Calculated properties

hcp ruthenium (biaxially strained by -1% in the (0001) plane) was studied in CHGNet 0.3.0 (machine-learned potential), where its lowest optical phonon at the zone centre (negative if imaginary) equals 58.22 cm⁻¹.

Within optB88-vdW, TaS₂ (tantalum disulfide) [R3̄m, no. 166] is found to have a density of states within about 0.2 eV of the Fermi level of 0.531 states/eV per atom, a mean Fermi velocity of 4.931 10⁵ m/s, a Drude plasma energy (mean over directions) of 4.520 eV, a Drude plasma energy (in the basal plane) of 5.443 eV, a Drude plasma energy (along c) of 1.430 eV and a resistivity times mean free path, ρλ (mean over directions) of 14.04 10⁻¹⁶ Ω m². In the lab, TaS2 (P63/mmc) shows a plasma energy of 2.98 eV (single crystal, in the basal plane, in-plane reflectivity) and a plasma energy of 2.98 eV (roughly, in the basal plane, from the integrated optical conductivity, on a single crystal).

WMo₃S₃Se₅ [P3m1, no. 156] (biaxially strained by -2.4% in the (0001) plane) was studied in PBE+D3(BJ), where its energy relative to the unstrained cell equals 18.03 meV/atom and its mean in-plane stress, positive in tension equals -6.471 GPa.

Y2PbTiO6 [R32] was studied in PBEsol, where its electron effective mass equals 2.47 m_e.